DFT results

When Sc3Be2Si2As in R-3m is calculated with anisotropic Eliashberg theory in PBEsol, the critical temperature within the anisotropic Migdal–Eliashberg formalism is 0.0 K.
When ZnC2H5Cl in No. 31 is calculated with r2SCAN+rVV10, the V/N is 11 Å^3/atom.
When Ba2CrSe2Br2 in No. 139 is calculated with r2SCAN+rVV10, the electron effective mass for density of states calculations is 2.27 m_0, the effective electron mass m_n* in the direction of lowest mass is 0.48 m_0, the energy separation to the next conduction band at the CBM is 1.05 eV, the density of states effective mass of holes m_dh is 4.38 m_0, the hole effective mass in the lightest direction is 1.64 m_0 and the hole effective mass in the heaviest direction is 2.89 m_0.
When CsAuSe2 in No. 15 is calculated with r2SCAN+rVV10, the lowest optical phonon frequency at Γ is 21 cm-1 and the highest phonon frequency at Γ with the non-analytical term correction is 265 cm-1.
We ran r2SCAN+rVV10 on TaBr2F2 in No. 65 and found that its V/N is 21 Å^3/atom.
When CaSiB in No. 187 is calculated with DFT (r2SCAN), the bandwidth of hyperbolic dispersion is 0.09 eV, the CIELAB chroma C*_ab is 6, the CIELAB L* is 56, the CIELAB a* is 3, the color coordinate b* is -5 and the lowest of the three principal plasma energies is 4.16 eV.
We ran DFT (r2SCAN) on RbIrSeS in No. 156 and found that its V/N is 23 Å^3/atom.
When LaBO3 in R3m is calculated with DFT (r2SCAN), the electronic dielectric constant is 3.75, the lowest optical phonon frequency at Γ is 114 cm-1 and the highest phonon frequency at Γ with the non-analytical term correction is 1391 cm-1.
When CaPaPt4 in No. 107 is calculated with DFT (r2SCAN), the V/N is 19 Å^3/atom.
When KIn(OH)4 in No. 5 is calculated with DFT (r2SCAN), the decomposition energy (negative if stable) is 23 meV/atom.
When Li2MoOsAl4 in No. 123 is calculated with DFT (r2SCAN), the net magnetization is 0.0 Bohr magnetons per atom.
We ran PBEsol, Reuss's bound at 300 K on rock-salt yttrium monosulfide in No. 225 and found that its B_R (300 K, PBEsol) is 99 GPa. When it is measured, the bulk modulus is 93 GPa (powder, high-pressure energy-dispersive XRD).
When Bi2O2(TeO3) in No. 36 is calculated with DFT (r2SCAN), the electronic dielectric constant is 5.73.
When Tl2PbS2 in No. 166 is calculated with optB86b-vdW, the V/N is 29 Å^3/atom.
We ran DFT (r2SCAN) on Ca2NH in Fd-3m and found that its calculated density is 2.48 g/cm3, its decomposition energy (negative if stable) is -44 meV/atom and its cohesion energy is 3.77 eV per atom.
We ran r2SCAN, from the optical spectrum on CaCdIn4Sn2 in P4/mmm and found that its plasma frequency of the conduction electrons is 6.43 eV.